Simulation summary

ordered Ba0.5Sr1.5PuN3 [C2/m] by r2SCAN → N 2p electron count per atom (filled states) 4.2, centre of gravity of the occupied N 2p states with respect to the top of the valence band -2.27 eV
ScNiPdSn [F-43m] by r2SCAN → imaginary part of the interband dielectric function at 3 eV 11, imaginary part of the interband dielectric function at 5 eV 9.6
C12H15NO8S [P21] by r2SCAN+rVV10 → cell volume per atom 9.2 Å3/atom
LiTlTeS3 [Cmcm] by r2SCAN → Tl 6s electron count per atom (filled states) 1.9, centroid of the occupied Tl 6s PDOS (EF = 0) -4.39 eV, Tl 6p electron count per atom (filled states) 0.9, Te 5s electron count per atom (filled states) 1.9, centroid of the occupied Te 5s PDOS (EF = 0) -11.39 eV, Te 5p electron count per atom (filled states) 3.0
AgMgCrCl6 [P-31c] by r2SCAN+U → site-projected magnetic moment of Cr 2.76 Bohr magnetons
InPS4 [P21/c] by HSE06 → calculated direct band gap 2.89 eV, calculated band gap with SOC 2.90 eV; vs experiment: InPS4 (I-4): band gap = 3.44 eV
scheelite-type EuMoO4 by r2SCAN → shear modulus 39.2 GPa, E 101 GPa, Poisson's ratio ν 0.29, crystal density 6.22 g cm⁻³, bulk modulus 79.4 GPa, elastic anisotropy (universal index) 0.62
Y3Mg2Sb3O14 [R-3m] by r2SCAN shifted to the HSE06 gap → E_onset (direct absorption, α = 1/μm) 5.11 eV, calculated absorption onset relative to the band gap 0.23 eV, E_onset (direct absorption, α = 10/μm) 5.86 eV, direct optical absorption coefficient α at λ = 589 nm 0.00 per μm, ideal solar cell efficiency for a 0.5 μm thick absorber with direct absorption only 0.0 %
PtCu14Au [Amm2] by r2SCAN → mean Bader effective charge QB of Pt -0.62 e, mean Bader effective charge QB of Cu 0.08 e, mean Bader effective charge QB of Au -0.45 e
Sm2TmIn3Se6 [C2/m] by r2SCAN+rVV10 (remark: 4f levels left out) → E_above_hull 60 meV atom⁻¹, crystal density 6.28 g cm⁻³
Fe2NiSi [I4/mmm] by r2SCAN → reflectance at 450 nm 51 %, reflectance at 550 nm 58 %, reflectance at 633 nm 61 %, reflectance at 650 nm 61 %
Sr2GeSe4 [P21/m] by r2SCAN+rVV10 → electron mass 3° off the c-axis 0.46 m_e, electron effective mass along [010] 0.57 m_e, conduction-band effective mass 3° off the bc-plane normal 3.0 m_e